{"formula": "NaCuSc2Te4", "sg": "P4/mmm", "xc": "PBE", "mean atomic volume [Å^3/atom]": 26}
{"formula": "Cs2S", "sg": "Pnma", "xc": "PET-OMAD-S (machine-learned potential)", "mean atomic volume [Å^3/atom]": 38, "measured": "volume = 39.93 Å³/atom (diffraction)"}
{"formula": "BaCaNb2O6", "sg": "P4/mmm", "xc": "PBE", "remark": "doubtful", "mean density of states in a window of roughly ±0.2 eV centred on E_F [states/eV per atom]": 0.250}
{"formula": "lithium thiogallate (LiGaS2)", "sg": "P3m1", "xc": "PBEsol", "remark": "doubtful", "⟨d_NN⟩ [Å]": 2.243}
{"formula": "ZnPb", "sg": "R-3m", "xc": "optB86b-vdW", "mean density of states in a window of roughly ±0.2 eV centred on E_F [states/eV per atom]": 0.445, "average electron speed at the Fermi level [10⁵ m/s]": 12.57}
{"formula": "Hg4SSeTe2", "sg": "P-42m", "xc": "LDA (VWN)", "theoretical band gap [eV]": 0.0}
{"formula": "Mn2AlF9", "sg": "C2/c", "xc": "PBE+U", "mean atomic volume [Å^3/atom]": 15}
{"formula": "Pb3TiZr2O9", "sg": "Cmmm", "case": "pressurized to 6 GPa", "xc": "r2SCAN", "theoretical band gap [eV]": 3.0}
{"formula": "SnGe3S2Se2", "sg": "Pm", "xc": "PBE", "hole conductivity effective mass (directional harmonic mean) [m₀]": 0.399}
{"formula": "In3Sb", "sg": "Pmm2", "xc": "LDA", "enthalpy of formation [eV per atom]": 0.0}
{"formula": "Na2KS3", "sg": "Amm2", "case": "+1.5% uniaxial strain along [100]", "xc": "PBE", "d_max from S to its first coordination shell [Å]": 2.153, "mean transverse strain ε_trans [%]": -0.322}
{"formula": "SrZnTaO4", "sg": "I4mm", "xc": "PBEsol", "mean atomic volume [Å^3/atom]": 14}
{"formula": "wurtzite gallium antimonide", "xc": "PBEsol", "remark": "doubtful", "second-order elastic constant C44 [GPa]": 22.93, "Poisson's ratio (Voigt–Reuss–Hill average)": 0.268, "Vickers hardness (empirical model) [GPa]": 4.131, "longitudinal sound speed in the polycrystalline material [km/s]": 3.973, "S-wave velocity of the polycrystalline material [km/s]": 2.237, "Debye characteristic temperature from elastic data [K]": 240.9, "measured": "GaSb (F-43m): Poisson's ratio = 0.248 (isotropic average of measured elastic constants), Knoop hardness = 450 kgf/mm² (25 g load, orientation-dependent), longitudinal speed of sound = 4.26 km/s (298 K), transverse speed of sound = 2.52 km/s, Debye temperature = 266 K (referred to 0 K)"}
{"formula": "VRuNiSi", "sg": "I-4m2", "case": "pressurized to 16 GPa", "xc": "MACE-MPA-0 (machine-learned potential)", "mean atomic volume [Å^3/atom]": 12}
{"formula": "Zr4Hf3N7", "sg": "C2/m", "case": "(001) in-plane biaxial strain of +3%, no out-of-plane cell relaxation", "xc": "r2SCAN", "⟨d_NN⟩ [Å]": 2.287, "shortest Hf–neighbor distance in the first coordination shell [Å]": 2.250, "d_max from Hf to its first coordination shell [Å]": 2.320}
{"formula": "Li2TaNbO6", "sg": "R3", "case": "R3 order with 77% unlike pairs", "xc": "PBE", "remark": "doubtful: it includes the strain energy of another functional's geometry", "enthalpy of formation [eV per atom]": -2.6}